Crystal & Space group & Case & measured & Functional & Result \\
\hline
Sc3O4F & Cc & - & - & hybrid DFT (HSE06) & calculated smallest direct gap 5.89 eV \\
ScTaAl2 & I4/mmm & - & - & DFT (r2SCAN) & heat of formation -0.3 eV/atom \\
Sn$_{7}$Te$_{8}$ & P4/mmm, No. 123 & - & - & r2SCAN+rVV10 & calculated density 6.36 g/cm³; E$_{compound}$ − E$_{competing}$ phases 51 meV per atom; E$_{coh}$ per atom 3.17 eV/atom; D(E$_{F}$) 0.51 per eV per atom \\
PoO(TeO$_{3}$) & Pca2$_{1}$, No. 29 & - & - & a fit to the RPA's screening (on r2SCAN's bands) & screening wavenumber 1.32 Å⁻¹ \\
zinc antimony nitride & Imm2, No. 44 & - & Zn2SbN3 (alloy, P63mc): band gap 1.55 eV (film, 4.25 K, near-band-edge photoluminescence) & QSGW & minimum vertical gap E$_{g}$,dir in qsGW 1.73 eV \\
Ca$_{4}$Bi$_{2}$O & I-42d, No. 122 & - & - & DFT (r2SCAN) & elastic shear modulus 12 GPa; modulus of elasticity in tension 33 GPa \\
Zr4TaN5 & I4/mmm & neutral N vacancy, N-rich & - & DFT (r2SCAN) & E$_{form}$ 1.2 eV \\
ScMn$_{2}$Fe$_{4}$Sn$_{6}$ & Cmmm, No. 65 & - & - & DFT (r2SCAN) & magnetic moment per atom 0.0 μ_B/atom \\